compound  symmetry  system  theory  result  experimental value
rhombohedral ordered In1.5Al0.5O3  R3  -  MACE-MPA-0 (machine-learned potential)  elastic stiffness c44 71.90 GPa; Poisson's ratio ν_H in the Hill approximation 0.301; v_L (polycrystal) 6.383 km/s; polycrystalline transverse sound velocity 3.403 km/s; Debye temperature from elastic wave velocities 495.8 K  -
Hg3SeTe2  I-4m2  on the lattice of Cd3SeTe2  MACE-MPA-0 (machine-learned potential)  elastic stiffness c44 20.20 GPa; Poisson's ratio ν_H in the Hill approximation 0.345; v_L (polycrystal) 2.754 km/s; polycrystalline transverse sound velocity 1.340 km/s; Debye temperature from elastic wave velocities 137.7 K  -
fcc Cu  -  -  optB86b-vdW  elastic stiffness c44 82.38 GPa  C44 75.4 GPa (fcc)
rhombohedral Y2Pd2BiSb  R3m  -  PET-OMat-S (machine-learned potential)  elastic stiffness c44 39.19 GPa  -
rhombohedral RuCo2NiSi4  R-3m  -  MACE-MPA-0 (machine-learned potential)  elastic stiffness c44 27.95 GPa; Poisson's ratio ν_H in the Hill approximation 0.429; v_L (polycrystal) 6.271 km/s; polycrystalline transverse sound velocity 2.212 km/s; Debye temperature from elastic wave velocities 333.9 K  -
Ba2SnZrO6  P4/mmm  -  MACE-MPA-0 (machine-learned potential)  elastic stiffness c44 77.29 GPa  -
tetragonal MnCoPd3Pt3  P-4m2  -  SevenNet-l3i5 (machine-learned potential)  elastic stiffness c44 102.1 GPa; Poisson's ratio ν_H in the Hill approximation 0.326; v_L (polycrystal) 4.558 km/s; polycrystalline transverse sound velocity 2.314 km/s; Debye temperature from elastic wave velocities 313.0 K  -
β-Sn3N4  P63/m  -  PBEsol  elastic stiffness c44 33.38 GPa; Poisson's ratio ν_H in the Hill approximation 0.371; empirically predicted hardness H_V 4.851 GPa; v_L (polycrystal) 5.150 km/s; polycrystalline transverse sound velocity 2.334 km/s; Debye temperature from elastic wave velocities 307.2 K  Sn3N4 (γ, spinel, Fd-3m): Vickers hardness 11 GPa
face-centered cubic Pd  -  -  SCAN  elastic stiffness c44 64.89 GPa; Poisson's ratio ν_H in the Hill approximation 0.401; v_L (polycrystal) 4.610 km/s; polycrystalline transverse sound velocity 1.878 km/s; Debye temperature from elastic wave velocities 258.0 K  C44 71.73 GPa (single crystal, 300 K), Poisson's ratio 0.39 (296 K, annealed), longitudinal speed of sound 4540 m/s (fcc, 293 K), transverse speed of sound 1900 m/s (fcc), Debye temperature 274 K (fcc)
wurtzite GaN  P63mc  -  MACE-MPA-0+D3(BJ) (machine-learned potential)  elastic stiffness c44 81.74 GPa; Poisson's ratio ν_H in the Hill approximation 0.244; empirically predicted hardness H_V 15.14 GPa; v_L (polycrystal) 6.970 km/s; polycrystalline transverse sound velocity 4.057 km/s; Debye temperature from elastic wave velocities 595.2 K  C44 105 GPa (298 K), Poisson's ratio 0.23 (wurtzite), microindentation hardness 10.2 GPa (wurtzite), longitudinal speed of sound 7.8 km/s (from the single-crystal elastic constants), transverse speed of sound 4.44 km/s (from the single-crystal elastic constants), Debye temperature 600 K (wurtzite)
trigonal SnSSe  P3m1  at the lattice parameters of GeSSe  PBE+D3(BJ)  elastic stiffness c44 16.90 GPa  -
tetragonal Pb2AlNbO6  P4/mmm  -  PET-OMat-S (machine-learned potential)  elastic stiffness c44 98.80 GPa; Poisson's ratio ν_H in the Hill approximation 0.263; v_L (polycrystal) 5.973 km/s; polycrystalline transverse sound velocity 3.389 km/s; Debye temperature from elastic wave velocities 481.2 K  -
tetragonal Mn2CoNi  P4/mmm  -  MACE-MPA-0 (machine-learned potential)  elastic stiffness c44 127.4 GPa; Poisson's ratio ν_H in the Hill approximation 0.281; v_L (polycrystal) 5.941 km/s; polycrystalline transverse sound velocity 3.280 km/s; Debye temperature from elastic wave velocities 471.8 K  -
B1 VC  -  -  PBE  elastic stiffness c44 196.7 GPa; Poisson's ratio ν_H in the Hill approximation 0.216; v_L (polycrystal) 10.17 km/s; polycrystalline transverse sound velocity 6.122 km/s; Debye temperature from elastic wave velocities 970.3 K  Poisson's ratio 0.22 (cubic)
B2 RhAl  Pm-3m  -  r2SCAN  elastic stiffness c44 122.3 GPa; Poisson's ratio ν_H in the Hill approximation 0.289; v_L (polycrystal) 6.618 km/s; polycrystalline transverse sound velocity 3.608 km/s; Debye temperature from elastic wave velocities 506.9 K  -
rhombohedral Sn2ZrHfO6  R3m  -  MACE-MPA-0 (machine-learned potential)  elastic stiffness c44 36.49 GPa  -